Relaxed structures from a DFT study of interstitial F in SrBi2Ta2O9 (Cmc21)

They can include metastable forms and reference structures, such as a clean host or a free molecule. Learned potentials proposed many of the starting structures, and made any amorphous part.

A periodic cell (16 Bi, 1 F, 72 O, 8 Sr and 16 Ta atoms, charge +4, net moment 1 μB), relaxed in DD-RSH-CAM with forces of up to 0.33 eV/Å left:
113
Lattice="0 0 -11.1166 0 11.1055 -5.5583 12.5713 -2.7764 0" pbc="T T T"
O 1.659 8.344 -15.427
O 10.482 8.357 -15.441
O 6.165 8.667 -15.166
O 12.563 3.966 -14.087
O 8.659 4.52 -14.12
O 3.878 7.371 -14.134
Ta 10.504 4.185 -13.969
Sr 12.528 6.936 -13.996
Ta 2.025 6.97 -13.992
Bi 5.113 4.215 -13.641
Bi 7.544 6.884 -13.455
Bi 4.963 9.544 -13.311
O 10.55 2.738 -12.672
O 2.017 5.518 -12.695
O 10.481 8.281 -12.683
O 6.075 2.601 -12.55
O 1.583 2.715 -12.635
O 10.868 5.521 -12.631
O 1.651 8.3 -12.631
O 6.401 5.426 -12.402
O 6.193 8.152 -12.336
Bi 4.409 1.608 -11.721
O 8.667 0.975 -11.468
O 3.832 3.681 -11.538
O 8.639 6.496 -11.319
O 12.515 7.162 -11.252
O 3.882 9.354 -11.345
Sr 12.524 -1.407 -11.209
Ta 10.452 1.363 -11.215
Sr 12.533 4.137 -11.201
Ta 2 4.17 -11.232
O 0.009 4.355 -11.222
Ta 10.545 6.954 -11.198
Ta 2.046 9.694 -11.213
Bi 7.418 -1.291 -10.957
Bi 7.719 4.632 -10.763
Bi 4.995 7.075 -10.609
O 2.052 0.013 -9.885
O 10.82 0 -9.85
O 5.917 2.555 -9.896
O 1.778 2.762 -9.851
O 10.449 2.785 -9.899
O 2.114 5.569 -9.917
O 10.852 5.561 -9.867
O 1.661 8.335 -9.871
O 10.432 8.363 -9.903
O 6.205 0.381 -9.756
O 6.769 1.611 -9.841
O 6.341 5.687 -9.603
O 6.187 8.469 -9.535
O 8.652 4.608 -8.583
O 0 1.173 -8.492
Sr 12.528 1.4 -8.452
O 12.547 3.925 -8.536
O 3.894 7.327 -8.542
Ta 10.389 -1.365 -8.43
O 8.591 -1.018 -8.406
Ta 1.909 1.373 -8.43
Ta 10.479 4.169 -8.429
Sr 12.54 6.923 -8.423
Ta 2.024 6.956 -8.443
F 3.849 1.623 -8.261
Bi 4.915 9.432 -7.933
Bi 7.584 6.71 -7.828
Bi 5.037 4.04 -7.677
Bi 7.803 1.071 -7.527
O 1.98 -0.062 -7.113
O 10.85 -0.025 -7.079
O 10.461 2.722 -7.118
O 1.67 2.752 -7.075
O 2.015 5.516 -7.144
O 10.859 5.514 -7.075
O 1.65 8.293 -7.093
O 10.503 8.302 -7.121
O 6.278 2.579 -6.777
O 6.309 -0.132 -6.664
O 6.302 5.436 -6.746
O 6.28 8.282 -6.748
O 3.926 3.91 -5.872
O 8.638 6.608 -5.807
O 3.86 9.297 -5.83
Sr 12.542 -1.402 -5.67
Ta 2.054 4.177 -5.675
O 0.004 4.378 -5.721
O 12.537 7.148 -5.713
Ta 2.022 9.701 -5.655
O 8.689 0.997 -5.639
Ta 10.581 1.387 -5.608
Sr 12.549 4.17 -5.649
Ta 10.501 6.933 -5.643
Bi 5.147 1.542 -5.165
Bi 7.552 -1.275 -4.953
Bi 7.634 4.449 -5.017
Bi 4.927 7.27 -5.037
O 2.058 5.578 -4.351
O 2.044 0.01 -4.338
O 10.905 0.012 -4.286
O 1.754 2.789 -4.312
O 10.537 2.802 -4.331
O 10.835 5.571 -4.304
O 6.222 3.042 -4.072
O 6.362 0.196 -4.002
O 6.354 5.801 -3.946
O 12.543 -1.653 -2.999
O 8.639 -1.012 -2.968
Ta 10.488 -1.369 -2.855
Ta 1.951 1.39 -2.911
Sr 12.561 1.43 -2.856
O 3.848 1.665 -2.708
Bi 7.551 1.238 -2.358
O 1.999 -0.032 -1.541
O 10.911 -0.035 -1.524
O 6.275 -0.135 -1.295

A periodic cell (16 Bi, 1 F, 72 O, 8 Sr and 16 Ta atoms, charge +3), relaxed in DD-RSH-CAM with forces of up to 0.12 eV/Å left:
113
Lattice="0 0 -11.1166 0 11.1055 -5.5583 12.5713 -2.7764 0" pbc="T T T"
O 1.658 8.338 -15.428
O 10.482 8.346 -15.448
O 6.157 8.682 -15.142
O 12.558 3.954 -14.1
O 8.658 4.524 -14.122
O 3.871 7.39 -14.1
Ta 10.495 4.175 -13.981
Sr 12.518 6.92 -13.999
Ta 2.027 6.972 -13.993
Bi 5.09 4.183 -13.657
Bi 7.532 6.866 -13.451
Bi 4.943 9.521 -13.319
O 10.543 2.726 -12.675
O 2.007 5.513 -12.694
O 10.467 8.27 -12.685
O 6.112 2.639 -12.559
O 1.578 2.724 -12.634
O 10.871 5.513 -12.637
O 1.634 8.296 -12.632
O 6.377 5.418 -12.41
O 6.189 8.155 -12.333
O 8.718 0.888 -11.474
Bi 4.568 1.702 -11.508
O 3.846 3.722 -11.531
O 8.635 6.456 -11.317
O 3.862 9.326 -11.337
Sr 12.538 -1.424 -11.225
Ta 10.491 1.356 -11.219
Sr 12.53 4.141 -11.207
Ta 2.001 4.171 -11.236
O 0.011 4.359 -11.213
Ta 10.523 6.938 -11.2
O 12.511 7.162 -11.247
Ta 2.029 9.696 -11.199
Bi 7.482 -1.165 -10.813
Bi 7.638 4.594 -10.753
Bi 4.964 7.121 -10.595
O 6.862 1.72 -9.984
O 2.057 0.007 -9.884
O 10.851 -0.012 -9.855
O 1.792 2.755 -9.855
O 10.455 2.775 -9.904
O 2.108 5.57 -9.919
O 10.858 5.554 -9.867
O 1.639 8.335 -9.868
O 10.421 8.349 -9.904
O 5.822 2.616 -9.838
O 6.405 0.424 -9.613
O 6.312 5.705 -9.587
O 6.183 8.498 -9.537
O 8.65 4.581 -8.586
O 3.874 7.356 -8.556
O 12.562 -1.63 -8.51
O 8.604 -1.036 -8.489
O 12.551 3.913 -8.538
Ta 10.405 -1.378 -8.434
Ta 1.893 1.364 -8.426
Sr 12.527 1.402 -8.439
Ta 10.466 4.169 -8.439
Sr 12.536 6.937 -8.424
Ta 2.015 6.953 -8.436
F 3.826 1.603 -8.246
Bi 4.948 9.474 -7.893
Bi 7.535 6.741 -7.829
Bi 5.031 4.002 -7.742
Bi 7.702 1.103 -7.627
O 1.968 -0.067 -7.112
O 10.86 -0.041 -7.085
O 1.641 2.74 -7.082
O 10.473 2.717 -7.127
O 2.022 5.51 -7.146
O 10.861 5.51 -7.08
O 1.64 8.29 -7.087
O 10.506 8.297 -7.121
O 6.251 2.567 -6.789
O 6.3 5.402 -6.762
O 6.239 8.233 -6.754
O 6.297 -0.14 -6.655
O 3.906 3.854 -5.894
O 8.635 6.591 -5.81
O 3.857 9.3 -5.821
O 8.677 0.989 -5.685
Ta 2.052 4.168 -5.67
Sr 12.542 4.154 -5.653
O 0.002 4.374 -5.716
Ta 10.49 6.928 -5.654
O 12.538 7.14 -5.706
Ta 2.019 9.701 -5.656
Sr 12.548 -1.403 -5.636
Ta 10.538 1.377 -5.631
Bi 5.127 1.55 -5.158
Bi 7.612 4.451 -5.051
Bi 4.956 7.291 -5.061
Bi 7.546 -1.239 -4.991
O 2.066 0.01 -4.333
O 10.896 0.009 -4.301
O 1.758 2.784 -4.311
O 10.516 2.789 -4.337
O 2.075 5.572 -4.348
O 10.832 5.561 -4.312
O 6.201 3.048 -4.092
O 6.362 0.205 -3.986
O 6.36 5.807 -3.964
O 12.539 -1.652 -3.01
O 8.658 -0.977 -2.978
Ta 10.508 -1.368 -2.863
Ta 2.018 1.399 -2.882
Sr -0.001 4.193 -2.889
O 3.863 1.714 -2.699
Bi 7.574 1.2 -2.351
O 1.988 -0.042 -1.547
O 10.949 -0.038 -1.532
O 6.297 -0.115 -1.239

A periodic cell (16 Bi, 1 F, 72 O, 8 Sr and 16 Ta atoms, charge +2, net moment 1 μB), relaxed in DD-RSH-CAM:
113
Lattice="0 0 -11.1166 0 11.1055 -5.5583 12.5713 -2.7764 0" pbc="T T T"
O 10.49 8.333 -15.496
O 6.219 8.558 -15.159
O 3.863 7.313 -14.191
O 12.525 3.94 -14.11
O 8.628 4.59 -14.111
Ta 2.038 6.973 -14.051
Sr 12.515 6.961 -14.071
Ta 10.46 4.191 -14.027
Bi 5.004 3.999 -13.46
Bi 7.588 6.718 -13.529
Bi 5.073 9.629 -13.523
O 1.659 2.744 -12.669
O 10.474 2.756 -12.714
O 2.033 5.519 -12.737
O 10.865 5.543 -12.682
O 1.647 8.294 -12.672
O 10.52 8.294 -12.715
O 6.245 2.691 -12.367
O 6.29 5.486 -12.372
O 6.261 8.211 -12.444
O 8.637 1.056 -11.381
O 3.863 3.787 -11.386
O 8.652 6.599 -11.393
O 3.841 9.309 -11.384
Ta 2.057 9.833 -11.4
Sr 12.52 -1.415 -11.273
O 12.544 1.636 -11.324
Ta 2.045 4.183 -11.295
Sr 12.501 4.156 -11.324
Ta 10.469 6.929 -11.252
O 0.016 9.918 -11.309
Ta 10.484 1.383 -11.25
Bi 5.154 7.21 -10.926
Bi 5.009 1.629 -10.651
Bi 7.489 4.404 -10.677
Bi 7.566 -1.132 -10.628
O 2.02 0.039 -9.969
O 10.838 0.005 -9.917
O 1.628 2.838 -9.902
O 10.487 2.793 -9.922
O 2.103 5.633 -9.949
O 10.839 5.554 -9.904
F 1.619 8.349 -9.91
O 10.503 8.345 -9.93
O 6.213 8.565 -9.654
O 6.219 2.978 -9.586
O 6.314 5.79 -9.611
O 6.292 0.171 -9.547
O 3.789 7.549 -8.725
O 12.54 -1.602 -8.569
O 8.637 -1.045 -8.62
O 3.859 1.795 -8.65
O 12.553 3.946 -8.646
O 8.601 4.496 -8.581
Ta 10.47 -1.388 -8.475
Sr 12.445 1.346 -8.464
Ta 2.017 1.482 -8.546
Ta 10.402 4.188 -8.484
Sr 12.504 6.994 -8.473
Ta 1.834 6.799 -8.392
Bi 5.029 3.979 -7.883
Bi 7.491 6.803 -7.906
Bi 5.128 9.714 -7.906
Bi 7.529 1.242 -7.845
O 3.921 6.632 -7.829
O 2.083 -0.031 -7.227
O 10.534 2.752 -7.167
O 1.719 5.416 -7.152
O 1.656 8.257 -7.16
O 10.496 8.289 -7.165
O 10.811 -0.031 -7.125
O 1.628 2.709 -7.106
O 10.868 5.507 -7.141
O 6.197 8.207 -6.868
O 6.319 -0.14 -6.794
O 6.215 2.627 -6.791
O 6.341 5.39 -6.814
O 3.829 3.852 -5.869
O 3.865 9.36 -5.852
O 8.61 1.072 -5.834
O 8.645 6.568 -5.836
O 12.544 7.14 -5.791
Sr 12.477 -1.389 -5.677
Ta 10.459 1.389 -5.678
O 12.48 1.533 -5.669
Ta 2.002 4.103 -5.652
Ta 10.473 6.924 -5.708
Ta 2.039 9.708 -5.704
Sr 12.49 4.123 -5.631
Bi 7.56 -1.134 -5.082
Bi 5.016 1.603 -5.064
Bi 7.509 4.404 -5.149
Bi 5.002 7.207 -5.103
O 2.048 0.004 -4.395
O 10.434 2.816 -4.371
O 1.999 5.575 -4.398
O 1.647 8.343 -4.359
O 10.775 0.006 -4.337
O 1.655 2.765 -4.334
O 10.843 5.566 -4.349
O 6.325 0.209 -3.983
O 6.187 3.003 -4.027
O 6.332 5.77 -4.037
O 12.544 -1.597 -2.995
O 8.618 -1.046 -3.009
O 3.871 1.76 -3.032
Ta 10.45 -1.371 -2.908
Ta 2.033 1.383 -2.905
Sr 12.519 1.396 -2.917
Bi 7.567 1.299 -2.287
O 2.015 -0.063 -1.633
O 10.849 -0.019 -1.562
O 6.346 -0.071 -1.23

A periodic cell (16 Bi, 1 F, 72 O, 8 Sr and 16 Ta atoms, charge +1), relaxed in DD-RSH-CAM with forces of up to 0.24 eV/Å left:
113
Lattice="0 0 -11.1166 0 11.1055 -5.5583 12.5713 -2.7764 0" pbc="T T T"
O 10.484 8.34 -15.492
O 1.635 8.351 -15.471
O 6.196 8.556 -15.172
O 3.851 7.35 -14.168
O 12.522 3.934 -14.114
O 8.641 4.588 -14.133
Ta 2.038 6.977 -14.05
Sr 12.512 6.962 -14.074
Ta 10.47 4.188 -14.03
Bi 5.025 3.995 -13.463
Bi 7.553 6.73 -13.512
Bi 5.048 9.575 -13.536
O 1.663 2.749 -12.671
O 10.475 2.761 -12.709
O 2.033 5.522 -12.739
O 10.866 5.544 -12.682
O 1.628 8.296 -12.669
O 10.512 8.303 -12.714
O 6.231 2.653 -12.376
O 6.32 5.431 -12.382
O 6.225 8.192 -12.429
O 8.642 1.042 -11.367
O 3.861 3.79 -11.374
O 8.654 6.594 -11.376
O 3.822 9.268 -11.354
Ta 2.041 9.827 -11.395
Sr 12.525 -1.404 -11.276
Ta 10.484 1.384 -11.252
O 12.544 1.628 -11.336
Sr 12.513 4.146 -11.291
Ta 2.047 4.192 -11.289
Ta 10.469 6.933 -11.258
O 0.014 9.939 -11.322
Bi 5.067 7.214 -10.84
Bi 5.008 1.631 -10.657
Bi 7.504 4.401 -10.669
Bi 7.552 -1.133 -10.645
O 2.018 0.041 -9.967
O 2.072 5.633 -9.957
O 10.851 0.008 -9.915
O 1.625 2.84 -9.903
O 10.499 2.794 -9.927
O 10.863 5.567 -9.91
O 10.507 8.348 -9.929
F 1.585 8.352 -9.904
O 6.304 0.183 -9.56
O 6.219 2.979 -9.596
O 6.317 5.772 -9.592
O 6.192 8.565 -9.643
O 3.783 7.618 -8.779
O 3.854 1.786 -8.66
O 12.544 -1.615 -8.559
O 8.643 -1.027 -8.611
O 12.568 3.948 -8.608
O 8.646 4.526 -8.594
Ta 10.473 -1.376 -8.475
Sr 12.472 1.388 -8.465
Ta 2.02 1.48 -8.55
Ta 10.459 4.191 -8.481
Sr 12.51 6.989 -8.472
Ta 1.955 6.83 -8.376
Bi 5.026 4.034 -7.9
Bi 7.493 6.788 -7.911
Bi 5.068 9.668 -7.928
Bi 7.519 1.24 -7.847
O 3.856 6.575 -7.809
O 2.108 -0.032 -7.219
O 10.53 2.754 -7.158
O 10.487 8.293 -7.161
O 10.833 -0.024 -7.124
O 1.637 2.714 -7.108
O 1.728 5.421 -7.13
O 10.874 5.523 -7.132
O 1.626 8.286 -7.146
O 6.172 8.187 -6.868
O 6.313 -0.15 -6.804
O 6.208 2.629 -6.794
O 6.351 5.391 -6.809
O 3.839 3.85 -5.854
O 8.619 1.045 -5.836
O 8.646 6.567 -5.836
O 12.539 7.165 -5.783
O 3.855 9.328 -5.84
Sr 12.486 -1.377 -5.677
Ta 10.464 1.389 -5.681
O 12.482 1.537 -5.661
Ta 2.012 4.119 -5.661
Sr 12.508 4.121 -5.664
Ta 10.475 6.93 -5.703
Ta 2.028 9.707 -5.71
Bi 4.993 7.198 -5.175
Bi 7.538 -1.14 -5.114
Bi 5.019 1.618 -5.096
Bi 7.532 4.405 -5.125
O 2.042 0.002 -4.391
O 10.433 2.811 -4.371
O 2.013 5.579 -4.386
O 10.852 5.568 -4.352
O 10.783 0.004 -4.338
O 1.654 2.769 -4.334
O 6.334 0.219 -4.013
O 6.19 3.001 -4.028
O 6.342 5.766 -4.038
O 12.542 -1.6 -2.989
O 8.621 -1.043 -3.018
O 3.866 1.766 -3.041
Ta 10.449 -1.371 -2.911
Ta 2.038 1.394 -2.907
Sr 12.526 1.395 -2.919
Bi 7.554 1.257 -2.299
O 2.024 -0.056 -1.626
O 10.847 -0.018 -1.563
O 6.355 -0.109 -1.237

A periodic cell (16 Bi, 1 F, 72 O, 8 Sr and 16 Ta atoms, net moment 1 μB), relaxed in DD-RSH-CAM:
113
Lattice="0 0 -11.1166 0 11.1055 -5.5583 12.5713 -2.7764 0" pbc="T T T"
O 1.663 8.342 -15.455
O 10.509 8.332 -15.493
O 6.185 8.517 -15.11
O 8.667 4.575 -14.12
O 0.001 6.684 -14.13
O 3.872 7.333 -14.142
Ta 10.479 4.179 -14.033
Ta 2.03 6.949 -14.019
Sr 12.551 6.961 -14.032
Bi 4.974 3.936 -13.48
Bi 7.511 6.79 -13.488
Bi 5.007 9.559 -13.406
O 1.65 2.741 -12.667
O 10.491 2.746 -12.698
O 2.028 5.508 -12.721
O 10.928 5.512 -12.686
O 1.656 8.294 -12.668
O 10.531 8.281 -12.728
O 6.221 2.649 -12.369
O 6.291 5.414 -12.419
O 6.219 8.181 -12.338
O 8.677 6.546 -11.497
O 8.649 0.987 -11.387
O 3.872 3.808 -11.382
O 3.878 9.35 -11.378
O 12.534 1.609 -11.301
Sr 12.562 4.134 -11.257
Ta 10.502 6.921 -11.269
O 12.568 7.182 -11.326
Sr 12.545 -1.408 -11.247
Ta 10.477 1.372 -11.249
Ta 2.048 4.146 -11.246
Ta 2.041 9.71 -11.245
Bi 7.449 4.425 -10.834
Bi 4.996 7.179 -10.665
Bi 7.502 -1.166 -10.626
Bi 5.004 1.613 -10.618
O 2.048 0.019 -9.94
O 10.865 0.003 -9.9
O 1.677 2.785 -9.905
O 10.418 2.769 -9.891
O 2.031 5.571 -9.934
O 10.957 5.565 -9.93
O 1.68 8.345 -9.898
O 10.469 8.326 -9.936
O 6.291 0.176 -9.569
O 6.215 2.992 -9.581
O 6.338 5.778 -9.637
O 6.185 8.536 -9.56
O 8.98 5.183 -9.102
O 8.663 -1.06 -8.599
O 0.002 1.157 -8.568
O 3.884 1.762 -8.604
O 12.518 3.954 -8.62
O 3.866 7.292 -8.575
Ta 10.494 -1.379 -8.474
Ta 2.044 1.399 -8.465
Sr 0.01 4.164 -8.481
Ta 2.047 6.955 -8.471
Sr 12.546 6.953 -8.473
Ta 10.533 4.124 -8.432
Bi 5.011 3.98 -7.891
Bi 7.442 6.893 -7.883
Bi 7.53 1.245 -7.838
Bi 4.95 9.58 -7.819
F 8.717 3.597 -7.643
O 2.056 -0.044 -7.169
O 1.973 5.507 -7.162
O 10.51 8.27 -7.169
O 10.9 -0.055 -7.109
O 1.672 2.739 -7.114
O 10.859 2.672 -7.116
O 10.889 5.485 -7.093
O 1.637 8.282 -7.118
O 6.368 5.365 -6.87
O 6.313 -0.155 -6.762
O 6.182 2.595 -6.791
O 6.144 8.202 -6.771
O 8.69 1.072 -5.875
O 3.898 3.794 -5.849
O 8.651 6.577 -5.831
O 12.556 7.164 -5.769
O 3.859 9.351 -5.829
Sr 12.566 -1.397 -5.672
Ta 10.526 1.371 -5.693
Sr 12.566 4.105 -5.671
Ta 2.061 4.152 -5.675
Ta 10.481 6.915 -5.695
Ta 2.014 9.706 -5.682
O 0.042 4.299 -5.615
Bi 7.497 -1.181 -5.082
Bi 4.999 1.596 -5.101
Bi 7.505 4.4 -5.145
Bi 4.942 7.17 -5.035
O 2.059 0.022 -4.373
O 10.492 2.785 -4.363
O 2.113 5.586 -4.383
O 10.848 -0.014 -4.338
O 1.748 2.774 -4.324
O 10.877 5.557 -4.343
O 6.333 0.212 -4.022
O 6.181 2.97 -4.031
O 6.295 5.75 -4.049
O 12.557 -1.617 -3.004
O 8.646 -1.038 -3.012
O 3.897 1.748 -2.977
Ta 10.479 -1.386 -2.915
Ta 2.057 1.395 -2.9
Sr 12.55 1.379 -2.916
Bi 7.514 1.199 -2.312
O 2.037 -0.056 -1.608
O 10.868 -0.04 -1.557
O 6.297 -0.147 -1.241

A periodic cell (16 Bi, 1 F, 72 O, 8 Sr and 16 Ta atoms, charge -1), relaxed in DD-RSH-CAM with forces of up to 0.11 eV/Å left:
113
Lattice="0 0 -11.1166 0 11.1055 -5.5583 12.5713 -2.7764 0" pbc="T T T"
O 10.503 8.342 -15.494
O 1.649 8.359 -15.45
O 6.189 8.515 -15.13
O 8.676 4.574 -14.116
O -0.001 6.68 -14.143
O 3.867 7.35 -14.145
Ta 10.486 4.181 -14.033
Ta 2.032 6.959 -14.026
Sr 12.548 6.97 -14.028
Bi 7.508 6.771 -13.477
Bi 5.012 3.968 -13.448
Bi 5 9.548 -13.417
O 1.649 2.741 -12.663
O 10.502 2.76 -12.693
O 2.028 5.505 -12.738
O 10.93 5.526 -12.691
O 1.646 8.294 -12.67
O 10.53 8.299 -12.72
O 6.202 2.6 -12.382
O 6.302 5.419 -12.412
O 6.212 8.18 -12.353
O 8.69 6.557 -11.456
O 8.649 0.997 -11.391
O 3.878 3.82 -11.375
O 3.871 9.354 -11.401
O 0.009 9.989 -11.359
O 12.531 1.623 -11.291
Ta 2.05 4.155 -11.255
Ta 2.035 9.721 -11.252
Sr 12.539 -1.398 -11.248
Ta 10.468 1.374 -11.243
Sr 12.552 4.14 -11.243
Ta 10.523 6.898 -11.241
Bi 7.497 -1.179 -10.653
Bi 7.567 4.474 -10.699
Bi 4.958 7.174 -10.666
Bi 5.043 1.624 -10.628
O 2.05 0.037 -9.958
O 2.034 5.586 -9.952
O 10.862 0.016 -9.902
O 1.677 2.8 -9.911
O 10.374 2.789 -9.879
O 10.983 5.57 -9.936
O 10.498 8.33 -9.929
O 1.67 8.374 -9.907
O 6.3 0.17 -9.595
O 6.251 2.985 -9.551
O 6.302 5.799 -9.631
O 6.16 8.546 -9.598
O 8.778 5.066 -8.987
O 8.667 -1.056 -8.59
O 0.003 1.159 -8.582
O 3.88 1.786 -8.602
O 12.53 3.978 -8.632
O 3.833 7.319 -8.608
Ta 10.489 -1.383 -8.458
Ta 2.042 1.413 -8.47
Sr 12.566 1.416 -8.499
Sr 12.533 6.946 -8.467
Ta 1.992 6.96 -8.477
Ta 10.398 4.162 -8.433
Bi 5.015 3.961 -7.89
Bi 7.532 6.771 -7.947
Bi 7.531 1.242 -7.836
Bi 4.964 9.512 -7.84
F 8.769 3.435 -7.387
O 2.066 -0.039 -7.193
O 1.971 5.507 -7.171
O 10.507 8.289 -7.16
O 10.92 -0.038 -7.119
O 1.663 2.746 -7.116
O 10.928 2.686 -7.124
O 10.863 5.5 -7.114
O 1.635 8.286 -7.11
O 6.393 5.332 -6.873
O 6.308 -0.167 -6.766
O 6.172 2.574 -6.781
O 6.148 8.155 -6.782
O 8.707 1.044 -5.881
O 3.896 3.79 -5.85
O 8.662 6.551 -5.83
O 12.55 7.169 -5.776
O 3.854 9.332 -5.815
Sr 12.563 -1.383 -5.67
Ta 10.536 1.392 -5.716
Sr 12.548 4.117 -5.695
Ta 2.058 4.159 -5.676
Ta 10.483 6.929 -5.693
Ta 2.02 9.711 -5.686
O 0.051 4.307 -5.589
Bi 7.489 -1.19 -5.11
Bi 4.991 1.594 -5.088
Bi 7.513 4.385 -5.144
Bi 4.973 7.163 -5.076
O 2.058 0.041 -4.393
O 10.477 2.798 -4.371
O 2.123 5.604 -4.398
O 10.858 0 -4.344
O 1.754 2.784 -4.319
O 10.883 5.565 -4.347
O 6.308 5.754 -4.052
O 6.342 0.21 -4.033
O 6.183 2.964 -4.025
O 12.561 -1.611 -3.001
O 8.654 -1.038 -3.032
O 3.891 1.731 -2.981
Ta 10.481 -1.372 -2.925
Ta 2.061 1.396 -2.902
Sr 12.549 1.381 -2.918
Bi 7.504 1.195 -2.324
O 2.036 -0.064 -1.619
O 10.866 -0.023 -1.559
O 6.316 -0.183 -1.253

A periodic cell (16 Bi, 72 O, 8 Sr and 16 Ta atoms), relaxed in DD-RSH-CAM:
112
Lattice="0 0 -11.1166 0 11.1055 -5.5583 12.5713 -2.7764 0" pbc="T T T"
O 1.685 8.355 -15.465
O 10.506 8.364 -15.509
O 6.228 8.507 -15.133
O 8.683 4.535 -14.15
O 3.899 7.298 -14.168
O 0.004 6.719 -14.114
Ta 10.516 4.176 -14.032
Ta 2.068 6.953 -14.031
Sr 0.007 9.732 -14.027
Bi 5.023 3.944 -13.403
Bi 7.549 6.725 -13.407
Bi 5.029 9.51 -13.4
O 10.526 2.735 -12.734
O 2.064 5.514 -12.736
O 10.899 5.524 -12.678
O 1.692 8.3 -12.681
O 10.531 8.29 -12.734
O 6.234 2.581 -12.351
O 6.222 8.126 -12.352
O 6.353 5.354 -12.342
O 8.687 1.027 -11.389
O 3.894 3.791 -11.386
O 8.684 6.588 -11.381
O 3.901 9.349 -11.383
Ta 10.513 1.379 -11.252
O 0.009 4.4 -11.333
Sr 0.006 6.929 -11.251
Ta 10.514 6.929 -11.254
O 0.015 9.942 -11.341
Sr 0.013 1.374 -11.249
Ta 2.061 4.156 -11.249
Ta 2.067 9.706 -11.249
Bi 7.528 -1.212 -10.647
Bi 5.025 1.568 -10.616
Bi 7.543 4.345 -10.63
Bi 5.043 7.126 -10.633
O 2.061 0.032 -9.955
O 10.516 2.808 -9.951
O 2.075 5.59 -9.951
O 10.529 8.363 -9.955
O 10.903 0.023 -9.903
O 1.681 2.805 -9.902
O 10.9 5.579 -9.905
O 1.689 8.354 -9.9
O 6.344 0.171 -9.575
O 6.231 2.949 -9.572
O 6.347 5.72 -9.57
O 6.241 8.5 -9.569
O 8.684 -1.009 -8.577
O 0.011 1.156 -8.559
O 3.896 1.755 -8.608
O 8.685 4.541 -8.596
O 0.005 6.707 -8.567
O 3.901 7.316 -8.584
Ta 10.51 -1.373 -8.474
Ta 2.059 1.397 -8.471
Sr 0.007 4.181 -8.47
Ta 10.518 4.179 -8.473
Ta 2.071 6.954 -8.471
Sr 0.006 9.734 -8.472
Bi 7.558 1.16 -7.859
Bi 5.045 9.505 -7.859
Bi 5.038 3.963 -7.849
Bi 7.567 6.733 -7.847
O 2.072 -0.039 -7.176
O 10.517 2.736 -7.177
O 2.055 5.514 -7.174
O 10.517 8.288 -7.18
O 10.908 -0.028 -7.124
O 1.682 2.745 -7.121
O 10.908 5.52 -7.122
O 1.674 8.299 -7.12
O 6.342 -0.189 -6.79
O 6.233 2.584 -6.79
O 6.356 5.364 -6.789
O 6.255 8.156 -6.777
O 8.689 1.004 -5.829
O 3.896 3.798 -5.824
O 0.004 4.392 -5.781
O 8.688 6.563 -5.836
O 12.566 7.173 -5.777
O 3.897 9.356 -5.835
Sr -0.001 1.368 -5.694
Ta 10.522 1.376 -5.696
Ta 2.068 4.151 -5.694
Sr 0.007 6.925 -5.69
Ta 10.523 6.933 -5.694
Ta 2.072 9.705 -5.699
Bi 7.564 -1.193 -5.063
Bi 5.053 1.576 -5.084
Bi 7.55 4.355 -5.078
Bi 5.043 7.125 -5.073
O 2.068 0.035 -4.392
O 10.518 2.811 -4.393
O 2.052 5.584 -4.393
O 10.903 0.027 -4.344
O 1.681 2.798 -4.346
O 10.895 5.578 -4.343
O 6.352 0.173 -4.011
O 6.237 2.954 -4.016
O 6.358 5.735 -4.021
O 8.689 -1.024 -3.055
O 0.004 1.158 -3.002
O 3.9 1.761 -3.031
Ta 10.526 -1.375 -2.915
Ta 2.069 1.403 -2.913
Sr 0.008 4.186 -2.911
Bi 7.553 1.191 -2.29
O 2.051 -0.04 -1.617
O 10.903 -0.031 -1.562
O 1.676 2.748 -1.562
O 6.367 -0.201 -1.235
